DFT results

Task: estimate the GGA-PBEsol result for rock salt cesium fluoride (Fm-3m).
Answer: ΔEf -2.66 eV per atom
When it is measured, the formation enthalpy is -553.4 kJ/mol (298.15 K, evaluated thermochemical data).

Task: estimate the PBEsol, at 300 K with vibrations, on the crystal relaxed again in that result for NaCl-type strontium selenide.
Answer: V/N 30.2 Å³ per atom
Experiment gives SrSe (Fm-3m) a volume of 30.23 Å³/atom (diffraction).

Task: estimate the revPBE+D3 result for tetragonal YLF (remark: the highest polar mode's).
Answer: ωTO(Γ) 428 cm-1

Q: What does GGA-PBE give for alpha-aluminum hydride?
A: The V/N is 8.6 Å³ per atom.
In experiments on AlH3 (Pnnm), the volume is 9.52 Å³/atom (293 K, diffraction).

Q: What does revPBE give for CaTi2O4-type magnesium chromite?
A: The unit cell dimension a is 2.881 Å, the b-axis length is 9.615 Å and the c-axis lattice parameter is 9.822 Å.
When it is measured, a = 2.851, b = 9.489, c = 9.679 Å (powder, X-ray diffraction, on the paper's own axes).

Q: What does r²SCAN give for double perovskite barium nickel tungstate?
A: The ΔEf is -2.63 eV per atom.

Task: estimate the r²SCAN+rVV10 result for hexagonal lanthanum oxysulfide.
Answer: atomization energy per atom 6.95 eV per atom

Q: What does HSE06 with spin-orbit coupling give for pyrochlore Sn2Ta2O7 (r²SCAN-relaxed geometry)?
A: The calculated band gap is 2.26 eV.

Task: estimate the GGA-PBEsol result for matlockite-type SrClF (P4/nmm).
Answer: unit cell dimension a 4.086 Å and c-axis lattice parameter 6.912 Å
In the lab, it shows a = 4.129 Å (PbFCl type).

Q: What does r²SCAN give for ZrAu2 (I4/mmm)?
A: The ΔEf is -0.64 eV per atom.

Q: What does HSE06+D3 give for cubic thallium cadmium sulfate (remark: D3 may have made this false)?
A: The calculated minimum direct energy gap is 6.08 eV.

Q: What does OFR2 give for fluorite-type AuGa2?
A: The B0 is 100 GPa.

Q: What does GGA-PBEsol give for CuAl2-type iron digermanide?
A: The V/N is 13.7 Å³ per atom.

Task: estimate the optB86b-vdW result for Ni2Si (Pnma).
Answer: B0 200 GPa
When it is measured, the bulk modulus is 147 GPa (orthorhombic Pbnm, x-ray diffraction).

Q: What does r²SCAN0 give for corundum-type Co4Nb2O9?
A: The local spin moment on Co is 2.65 Bohr magnetons.
Experiment gives Co4Nb2O9 (P-3c1) an ordered moment of 2.82 μB (for Co, at 5 K, by neutron diffraction, on a single crystal).

Q: What does vdW-DF3-opt2 give for cubic lanthanum oxide?
A: The ΔEf is -3.61 eV per atom.
In experiments on La2O3 (A-type, P-3m1), the formation enthalpy is -1793.7 kJ/mol (298 K).